Task: estimate the HSE06 hybrid DFT result for Ca2CeWO6 (space group No. 148).
Answer: max. abs. magnetic moment per Ce atom (within atomic spheres) 0.95 Bohr magnetons and max. abs. magnetic moment per W atom (within atomic spheres) 0.42 Bohr magnetons

Task: estimate the r2SCAN meta-GGA result for Ca2PtAu2 (space group No. 12).
Answer: optical absorption per unit volume of a small spherical particle in water between 400 and 700 nm 20 μm²/μm³ and optical absorption per unit volume of a small spherical particle in water between 700 and 1350 nm 8.4 μm²/μm³

Task: estimate the r2SCAN meta-GGA result for Sr2PtAl3 (space group P63/mmc).
Answer: real part of the dielectric function at 633 nm 3.2 and ε_2 at 633 nm 18

Experimentally, SbP2O7 (P21/c) has a volume of 13.17 Å³/atom (diffraction).
Q: What does r2SCAN meta-GGA give for SbP2O7 (space group P21/c)?
A: The volume is 13.3 Å³ per atom.

Q: What does r2SCAN meta-GGA give for SrMg6Cu6 (space group No. 71)?
A: The Cu 3d PDOS per atom integrated over occupied states is 9.8 and the occupied Cu 3d band center relative to the Fermi level is -3.05 eV.

In the lab, SrSe (Fm-3m) shows a cohesive energy of 4.14 eV per atom (298 K) and a density of 4.54 g/cm³.
Q: What does r²SCAN+rVV10 give for SrSe (space group R3m)?
A: The energy above hull (E_hull) is 101 meV/atom, the cohesion energy is 4.61 eV/atom and the ρ is 4.51 g cm⁻³.

Q: What does r2SCAN meta-GGA give for MgTiIr2 (space group No. 225)?
A: The energy separation between the two highest valence bands is 0.00 eV.

Task: estimate the HSE06 hybrid DFT result for Na4Be3O5 (space group No. 15).
Answer: calculated bandgap energy 5.00 eV

Q: What does r2SCAN meta-GGA give for Co2Al3Si (space group No. 227)?
A: The R at λ = 450 nm is 41 %, the R at λ = 550 nm is 48 %, the R at λ = 633 nm is 52 % and the R at λ = 650 nm is 52 %.

Q: What does r2SCAN meta-GGA give for SrCa2Ag2Al7 (space group No. 166)?
A: The wavelength at the reflectance minimum is 400 nm and the reflectance R(λ_dip) is 53 %.

Task: estimate the r2SCAN meta-GGA result for Ni4CuAl5 (space group No. 123).
Answer: imaginary part of the interband dielectric function at 0.5 eV 41, imaginary part of the interband dielectric function at 0.75 eV 12, imaginary part of the interband dielectric function at 1 eV 6.7, imaginary part of the interband dielectric function at 1.25 eV 7.5, imaginary part of the interband dielectric function at 1.5 eV 7.3 and imaginary part of the interband dielectric function at 2 eV 12

Q: What does HSE06 hybrid DFT give for NiRh2Se2 (space group Ibam)?
A: The calculated bandgap energy is 0.00 eV.

Task: estimate the r2SCAN meta-GGA result for SrCa12Ag6 (space group No. 204).
Answer: electric field gradient asymmetry η at the silver nucleus 0.08

Q: What does r2SCAN meta-GGA give for CoRh3Pt12 (space group No. 123)?
A: The volume is 14.8 Å³ per atom.

Q: What does r2SCAN meta-GGA give for ScTi3S6 (space group No. 2)?
A: The heat of formation is -1.75 eV/atom.

Q: What does r2SCAN meta-GGA give for La3Pd7Cu2 (space group No. 166)?
A: The R at λ = 450 nm is 54 %, the R at λ = 550 nm is 56 %, the R at λ = 633 nm is 57 % and the R at λ = 650 nm is 57 %.

Task: estimate the r2SCAN meta-GGA result for CeCrGe3 (space group No. 194).
Answer: unsigned quadrupole coupling constant (QCC) of Ge 12.8 MHz and max. NQR freq. (Ge) 2.13 MHz

Q: What does HSE06 hybrid DFT give for Ag2BiAsS4 (space group No. 74)?
A: The calculated bandgap energy is 0.62 eV.

Q: What does r2SCAN meta-GGA give for Ca5Ir19Si12 (space group No. 189)?
A: The ρλ figure of merit along the worst transport axis is 49.0 ×10⁻¹⁶ Ω m².

Task: estimate the r2SCAN meta-GGA result for Ti2NbBi (space group No. 123).
Answer: D(E_F) with spin-orbit interaction 0.73 per eV per atom

Task: estimate the r2SCAN meta-GGA result for Hf5MoN6 (space group No. 12).
Answer: lightness (L*) 87, color coordinate a* 0.00, colour coordinate b* 3 and C* value in CIELAB color space 3

Task: estimate the HSE06 hybrid DFT result for Na6PdF12 (space group No. 2).
Answer: calculated bandgap energy 2.16 eV

Task: estimate the r2SCAN meta-GGA result for the 99Ru Mössbauer spectrum of NbFe4Ru (space group F-43m).
Answer: ruthenium isomer shift referenced to metallic ruthenium -0.18 mm/s and quadrupole coupling eQV_zz at the Ru site 0.00 mm/s

Q: What does r2SCAN meta-GGA give for Mg3NiSi3 (space group No. 12)?
A: The R at λ = 450 nm is 53 %, the R at λ = 550 nm is 45 %, the R at λ = 633 nm is 43 % and the R at λ = 650 nm is 43 %.